First-principles data

A neutral vacancy on the O sublattice (site 2 of 8) in CaLa3Ti4O12 (Pm) (pure-element reservoirs, 40-atom supercell) was studied in HSE06 (remark: doubtful: it includes the strain energy of another functional's geometry), where its defect formation energy equals 6.24 eV.

Ge2Si5C (Cm) was studied in r²SCAN, where its volume equals 18.9 Å³ per atom.

Neutral Mg on the Mo site in MgMoRh2 (P4/mmm) (pure-element reservoirs, 32-atom supercell) was studied in r²SCAN, where its defect formation energy equals -0.02 eV.

Within HSE06, RhIrPt2 (F222) is found to have a volume of 14.4 Å³ per atom.

magnesium metagermanate ilmenite was studied in DD-r²SCANH, where its calculated widest gap near the Fermi level equals 7.606 eV and its calculated gap between filled and empty levels equals 7.606 eV. Measurements on MgGeO3 (Pbca) find an optical gap of 5.68 eV (polycrystal, 295 K, diffuse reflectance).

The (110) surface of Mg4La5Al (P4/mmm) (8.2 Å film) was studied in GGA-PBEsol, where its calculated band gap equals 0.00 eV.

Within GGA-PBEsol, the Hf2VN3 (10-10) surface (P-3m1) (thickness t = 10.8 Å) (remark: doubtful) is found to have a surface energy of 2.61 J/m².

magnesium selenate (MgSeO4) (I-4) was studied in HSE06, where its calculated band gap equals 6.13 eV.

A Ta substitutional on Mo in majindeite (Mg2Mo3O8) (on 1 of 6 sublattice sites) was studied in GGA-PBEsol (remark: doubtful: this method may have relaxed the cell to another structure than the given one), where its density of states within about 0.4 eV of the Fermi level equals 0.161 states/eV per atom.

Within TM, neutral O in an interstitial position in phosphorus(V) bromide (PBr5) (Pbcm) (supercell of 48 atoms, under bromine-rich conditions) (remark: doubtful: it includes the strain energy of another functional's geometry) is found to have a defect formation energy of 0.94 eV.

Mn3Ga4 (R-3m) was studied in r²SCAN+rVV10, where its net moment equals 1.20 μB per atom.

Within HSE06, the (100) surface of SrCu2Si2 (I4/mmm) (8.3 Å film) is found to have a calculated band gap of 0.00 eV.